Calculated properties

| Compound | Method | Volume per atom [A^3/atom] | expt. |
|---|---|---|---|
| β-tellurium trioxide | r2SCANh | 11.4 | volume 11.35 Å³/atom (diffraction) |